DFT results

At the PBEsol level, AgZnPO4 in I-4 shows a frequency of the lowest Γ-point optical mode (negative values denote imaginary frequencies) of 70.19 cm⁻¹. According to PET-OMat-S (machine-learned potential), the (010) surface of Sc6Te3SeS2 in C2/m (5.8 Å film) has a surface energy of 0.8 J/m2. At the B1WC level, rubidium hydrosulfide in P2_1/m shows a calculated largest energy gap near the Fermi level of 4.277 eV and a calculated energy gap between occupied and unoccupied states of 4.277 eV. At the r²SCAN level, the (100) surface of MnAuO3 in P21/m (13.3 Å film) (remark: not the ground state) shows a max. atomic spin moment ms of 3.369 Bohr magnetons. At the SOGGA level, the CoNiCu2 (11-20) surface in R3m (7.4 Å film) shows a DOS within ~0.2 eV of EF of 0.969 states/eV per atom, a spin polarization near the Fermi level of -61.57 % and a max. atomic spin moment ms of 1.850 Bohr magnetons. At the HSE06 level, Mg3Zn3S4Se2 in P3m1 shows an E_form of -1.2 eV per atom. At the BEEF-vdW level, Hf3Ta4NbC8 in P2/m shows a DOS within ~0.4 eV of EF of 0.279 states/eV per atom. According to r²SCAN, manganese in I-43m (remark: doubtful) has a DOS within ~0.4 eV of EF of 0.838 states/eV per atom, a spin polarization near the Fermi level of -6.42 % and a max. atomic spin moment ms of 4.247 Bohr magnetons. When it is measured, the ordered moment is 0.6 μB (for Mn). According to HSE06, the RbCaSb (100) surface in P4/nmm (8.0 Å film) has a calculated smallest valence-to-conduction band gap at the same k-point of 1.294 eV. According to LDA, the ordered Mg0.2Zn0.8Se0.8Te0.2 (010) surface in Imm2 (8.2 Å film) has an electron affinity (EA) of 3.8 eV. According to N12, the neutral V_Sn defect (site 1 of 3) in AuCu2Sn3 in P-3m1 (36-atom cell) has a DOS within ~0.4 eV of EF of 0.366 states/eV per atom. According to r²SCAN, the neutral V_Rh defect (8-fold site) in Ru2Rh3CoAl6 in I4/mmm (24-atom cell) has a mean outward relaxation of the nearest neighbours around the defect of -0.037 angstrom and a largest atomic shift in the host crystal of 0.037 angstrom.